Simulation summary

According to PET-OMat-S+D3(BJ) (machine-learned potential), 1T-HfS2 (space group P-3m1) (remark: without LO-TO splitting) has a highest Γ-point phonon frequency of 334 cm^-1. As measured, it has a highest zone-centre phonon of 340.2 cm⁻¹ (1T, 300 K, Raman scattering). According to GGA-PBEsol, tetragonal Ag1 Pt1 (space group P4/nmm) (remark: without LO-TO splitting) has a highest Γ-point phonon frequency of 189 cm^-1. According to HSE, monoclinic Cd2 Cs2 Sn1 Te4 (space group C2/m) (remark: without LO-TO splitting) has a highest Γ-point phonon frequency of 160 cm^-1. According to GGA-PBEsol, tetragonal As2 Ba1 Ir2 (space group I4/mmm) (remark: without LO-TO splitting) has a highest Γ-point phonon frequency of 262 cm^-1. According to r²SCAN, monoclinic ordered Cd0.75Zn0.25Se0.75Te0.25 (space group Cm) (-0.75% strain applied along the [100] axis) (remark: without LO-TO splitting) has a highest Γ-point phonon frequency of 195 cm^-1. According to MACE-MPA-0 (machine-learned potential), cubic Cu3 Ni1 (space group Pm-3m) (remark: without LO-TO splitting) has a highest Γ-point phonon frequency of 242 cm^-1. At the GGA-PBEsol level, cubic In1 Pd3 (space group Pm-3m) (remark: without LO-TO splitting) shows a highest Γ-point phonon frequency of 205 cm^-1. According to HSE, Ag2Cu (space group P4/nmm) (remark: without LO-TO splitting) has a highest Γ-point phonon frequency of 197 cm^-1. At the PET-OMat-S (machine-learned potential) level, rhombohedral As1 Ge1 K1 (space group R3m) (remark: without LO-TO splitting) shows a highest Γ-point phonon frequency of 252 cm^-1. According to r²SCAN, stannite Cu2CdSnS4 (space group I-42m) (remark: without LO-TO splitting) has a highest Γ-point phonon frequency of 346 cm^-1. According to HSE, cubic F6 Lu1 W1 (space group Fm-3m) (remark: doubtful: the result may have an error that comes from the set-up or the analysis; without LO-TO splitting) has a highest Γ-point phonon frequency of 529 cm^-1. According to r²SCAN, Mg3SSe2 (space group Immm) (remark: without LO-TO splitting) has a highest Γ-point phonon frequency of 260 cm^-1.